Simulation summary

Crystal & Symmetry & Case & measured & Theory & Remark & Result \\
\hline
FO₅TaU & P1̄ & - & - & r2SCAN+rVV10 & - & formation energy -3.2 eV atom⁻¹ \\
BrCdI & P3̄m1 & - & - & r2SCAN+rVV10 & - & formation energy -0.9 eV atom⁻¹ \\
TiN gate on the HfO₂/SiO₂ dielectric bilayer (1.8 nm/0.7 nm) with 3 O-plane and 4 contact-plane sites unoccupied and a cap plane containing 1 aluminum and 2 zirconium atoms & - & - & - & drift-diffusion with the PBEsol/HSE06 barrier & - & transistor threshold voltage VTH 0.310 V \\
FrO₃Sb & R3̄ & - & - & HSE06+D3 & - & formation energy -1.6 eV atom⁻¹ \\
AcCaGePt & Amm2 & - & - & r2SCAN & - & computed bandgap energy 0.0 eV \\
dimer-reconstructed surface with H₂P–Si–Si(O)(O)–OCH₃ units & - & - & - & PBE & - & strain and steric energy penalty 0.66 eV per dimer; IP 4.23 eV \\
Rh/Ir(111) (ε = −1%) & - & - & - & our DFT code (PBE) & - & d-band center -2.05 eV; lowest exchange energy Eex with the second layer -0.03 eV; height of OH above the scaling line -0.06 eV; oxygen reduction overpotential 1.36 V \\
+0.53%-strained InP with Cd doping of 1×10¹⁵ cm⁻³ & - & - & - & effective-mass theory with HSE06 parameters and dopant level & the next with an even envelope & spacing to the next energy level 25.7 meV \\
Hg displaced from its lattice site in GaP at −2% strain & - & - & - & PBEsol with the dimer method & - & barrier height for the return path 0.0861 eV \\
GeNV₃(130) surface & Cmcm & - & - & RPBE & - & E_ads(N) from RPBE -0.89 eV \\
Y2CuP2I & R3m & - & - & r2SCAN+rVV10 & - & formation energy -1.3 eV atom⁻¹ \\
sodium bismuth fluoride (NaBiF₄) & I4₁/amd & - & - & r2SCAN & - & formation energy -2.7 eV atom⁻¹ \\
gadolinium cuprate (Gd₂CuO₄) & I4/mmm & - & volume = 12.85 Å³/atom (diffraction) & r2SCAN & - & atomic volume 13 Å³ per atom \\
CuGa & P3̄m1 & - & - & r2SCAN & - & atomic volume 14 Å³ per atom \\
ruthenium (101̄1) twin boundary decorated with boron & - & - & - & our DFT code (PBE) & - & grain-boundary energy γGB 0.066 J/m2; work of separation (WoS) 4.69 J/m2; grain boundary embrittling potency 1.30 eV per solute; E_seg of the least bound solute -0.826 eV \\
Re2SiB & Cmcm & - & - & r2SCAN & - & formation energy -0.2 eV atom⁻¹ \\
titanium phosphide (TiP) & P6₃/mmc & - & density = 4.08 g/cm³ (crystal or theoretical maximum density) & PBEsol & - & density 4.37 g cm⁻³; density of states at the Fermi energy 0.36 per eV per atom \\
Ba2NiP & Cmcm & (001) surface, no spin & - & r2SCAN & - & surface energy γ 0.3 J/m2 \\
Al₃AuIr₅Zr(113) surface & P4/mmm & - & - & r2SCAN & - & vacuum work function 4.6 eV \\
InLuO₃ & R3̄ & - & - & r2SCAN & - & atomic volume 13 Å³ per atom \\
Ga₂Ni₄O₁₇Sr₆ & C2 & - & - & r2SCAN+U & - & density 5.24 g cm⁻³; energy above the convex hull of competing phases 24 meV atom⁻¹ \\
monovacancy in HfO₂ (CN = 4 site, Δμ(O) = −2.1 eV) & - & - & - & VASP (HSE06 single points, Freysoldt) & - & structural relaxation energy associated with the first electron 1.39 eV; binding energy E_bind 0.000 eV \\
ZnBeS2 & Pmc21 & Li on Be's site & - & the study of a defect (r2SCAN, against HSE06's band edges) & - & defect formation energy at mid-gap under the most favorable growth conditions -0.61 eV \\
L12 Pt3Ga & Pm-3m & - & - & PBE & - & magnetization M 0.0 μ_B/atom \\
AlCSSc & P6₃mc & - & - & r2SCAN+rVV10 & - & density 3.25 g cm⁻³; energy above the convex hull of competing phases 115 meV atom⁻¹; energy of cohesion 5.80 eV atom⁻¹ \\
KCuNb2O6 & C2/m & no spin & - & r2SCAN & - & formation energy -2.4 eV atom⁻¹ \\
LaIrIn & P-62m & - & - & r2SCAN & - & magnetization M 0.0 μ_B/atom \\
CrUO5(SeO4) & P-1 & - & - & r2SCAN+rVV10 & - & magnetization M 0.0 μ_B/atom \\
Ir₃LaZn₂ & P6/mmm & - & - & PBE & - & magnetization M 0.0 μ_B/atom \\
Ga₂In₂PAs₃ strained by +0% and capped with MgZn₃Se₄, cation layer first & - & - & - & PBEsol & - & abs(ε_barrier) 1.94 % \\
As₂RhRu(101) surface & Pmn2₁ & - & - & learned potential, on a structure that it relaxed and DFT didn't & - & H adsorption energy from a machine-learned potential (structure relaxed with the same potential) -0.22 eV; CH₃ adsorption energy from relaxation with a machine-learned potential 0.40 eV; ΔE_ads(H) − ΔE_ads(CH₃) (MLIP energies, MLIP-relaxed geometry) -0.62 eV \\
CdCl2 & P-31m & - & CdCl2 (R-3m): density = 4.047 g/cm³ (298 K, specific gravity) & r2SCAN+D4 & - & density 4.19 g cm⁻³ \\